First-principles data

Within PBEsol0, a sheet of Sb$_6$SSe$_4$Te$_4$ (remark: doubtful) is found to have an electron affinity of 4.36 eV.
monoclinic Ba$_2$LaNbO$_6$ (No. 12) was studied in GGA-PBEsol, where its bulk modulus B$_0$ equals 130 GPa.
Within PBE+U, trigonal Li$_2$Cr$_6$AgO$_{12}$ (No. 147) is found to have a computed k-mesh bandgap (can be wider than the actual bandgap, values under 0.1 eV given as 0) of 0.00 eV.
Within GFN1-xTB (tight binding), trigonal GeSi$_7$C$_8$ (No. 156) is found to have a v$_t$ (polycrystal) of 6.287 km s⁻¹ and a θ$_D$^el of 920.9 K.
Within GGA-PBE, tetragonal GeZr$_3$O$_8$ (No. 115) is found to have a direction-averaged hole mass m$_h$ (harmonic mean) of 1.245 m_e.
TiZnCu2S4 (Pmn21, no. 31) was studied in MACE-MPA-0 (machine-learned potential), where its bulk modulus B$_0$ equals 69 GPa.
Within PET-OMAD-S (machine-learned potential), rhombohedral Mg$_4$ZnSb (No. 166) is found to have an enthalpy of formation of -0.16 eV atom⁻¹.
tetragonal lanthanum oxide fluoride (No. 129) was studied in GGA-PBEsol, where its computed minimum direct band gap equals 4.745 eV.
Y2InGaSe6 (P-6m2) was studied in r²SCAN, where its computed band gap E$_g$ equals 0.00 eV.
trigonal Hf$_2$SnSe$_4$Te$_2$ (No. 156) was studied in r²SCAN+D3(BJ), where its volume equals 27.2 A^3/atom.
Within PBE+D3(BJ), 2H-SiC (P63mc) (+1.5% biaxial strain in the (0001) plane) is found to have a volume of 10.5 A^3/atom. Measurements on unstrained SiC (P63mc) find a volume of 10.34 Å³/atom (diffraction).
Within GGA-PBE, TiTaMo2 (P4/mmm) (remark: without LO-TO splitting) is found to have a highest phonon wavenumber at q = 0 (without LO–TO splitting) of 272 1/cm.
Within GGA-PBEsol, orthorhombic Pb$_3$Si$_5$ (No. 25) (-1% (001) biaxial strain) (remark: doubtful) is found to have a strain energy per atom of 1.118 meV atom⁻¹.
Within r²SCAN, cubic Co$_3$Cr$_4$O$_6$F$_6$ (No. 217) is found to have a maximum atom-resolved spin moment of 3.020 Bohr magnetons.
tetragonal BaCaW$_2$O$_8$ (No. 82) was studied in PET-OMAD-S (machine-learned potential), where its volume equals 14.7 A^3/atom.
tetragonal MoCrAl (No. 107) was studied in LAK, where its DOS within ~0.2 eV of E$_F$ equals 0.761 states/eV per atom and its mean Fermi velocity ⟨v$_F$⟩ equals 3.340 10⁵ m/s.